{"compound": "GeSiO4", "space_group": "Fdd2, #43", "system": "+1.5% uniaxial strain along [001]", "method": "MS0", "hole mass (harmonic mean over directions) [m_e]": 2.324}
{"compound": "8H-zinc sulphide", "system": "-2.4% biaxial strain in the (11-20) plane", "method": "DFT-LDA", "hole mass (harmonic mean over directions) [m_e]": 0.387, "observed": "unstrained ZnS (phase not stated): hole mass = 0.57 m_e (weighted average)"}
{"compound": "Ba2MnB2O6", "space_group": "C2/m, #12", "system": "spins ferromagnetic", "method": "r2SCAN+SOC", "remark": "doubtful", "hole mass (harmonic mean over directions) [m_e]": 1.899}
{"compound": "RaMnTeO6", "space_group": "P312", "system": "at 2 GPa", "method": "SCAN", "hole mass (harmonic mean over directions) [m_e]": 2.504, "largest spin moment on one atom [μB]": 2.710}
{"compound": "C22H18N4O6S2", "space_group": "P21/c, #14", "system": "+1% uniaxial strain along [100]", "method": "rVV10", "hole mass (harmonic mean over directions) [m_e]": 3.724, "energy relative to the unstrained cell [meV/atom]": 0.107, "uniaxial stress, positive in tension [GPa]": 0.327}
{"compound": "C4H20Cl6Ir2O6", "space_group": "P-1, #2", "system": "+1.5% uniaxial strain along [100]", "method": "rVV10", "remark": "doubtful", "hole mass (harmonic mean over directions) [m_e]": 8.631}
{"compound": "C16H24B2P2", "space_group": "P-1, #2", "method": "mBEEF", "remark": "doubtful", "hole mass (harmonic mean over directions) [m_e]": 2.458}
{"compound": "CdMg3Se2Te2", "space_group": "R3m, #160", "method": "DFT (PBEsol)", "hole mass (harmonic mean over directions) [m_e]": 0.414}
{"compound": "Bi2O2S", "space_group": "Pnnm", "method": "r2SCAN meta-GGA", "remark": "doubtful: the cell may not be fully relaxed", "hole mass (harmonic mean over directions) [m_e]": 0.881}
{"compound": "wurtzite InP", "space_group": "P63mc", "system": "+1.5% shear strain between [0001] and [1-100]", "method": "r2SCAN+D3(BJ)", "hole mass (harmonic mean over directions) [m_e]": 0.204, "observed": "InP (P63mc): hole mass = 0.25 m_e (nanostructure, in the basal plane, magneto-photoluminescence up to 29 T)"}
{"compound": "alpha-AgSbS2", "space_group": "C2/c", "system": "-1.2% biaxial strain in the (100) plane", "method": "r2SCAN meta-GGA", "remark": "doubtful", "hole mass (harmonic mean over directions) [m_e]": 1.153}
{"compound": "C26H8F4N4S2", "space_group": "P21/c, #14", "system": "at 1.5 GPa", "method": "rVV10", "remark": "doubtful: the gap is so narrow that the bands may be inverted", "hole mass (harmonic mean over directions) [m_e]": 2.439}
{"compound": "C16H10ZnN4S4", "space_group": "C2, #5", "system": "+2% biaxial strain in the (010) plane", "method": "rVV10", "hole mass (harmonic mean over directions) [m_e]": 4.149, "energy relative to the unstrained cell [meV/atom]": 0.460, "mean in-plane stress, positive in tension [GPa]": 0.275}
{"compound": "Zn2AlNSe2", "space_group": "Cmc21, #36", "method": "r2SCAN meta-GGA", "hole mass (harmonic mean over directions) [m_e]": 0.471}
{"compound": "C6Cl2N4S2", "space_group": "P21/c, #14", "method": "HSE06+D3", "remark": "doubtful", "hole mass (harmonic mean over directions) [m_e]": 3.723}
{"compound": "aluminum tetraoxycarbide (Al4CO4)", "space_group": "Cmc21, #36", "system": "+2% biaxial strain in the (001) plane", "method": "LAK", "remark": "doubtful", "hole mass (harmonic mean over directions) [m_e]": 2.237}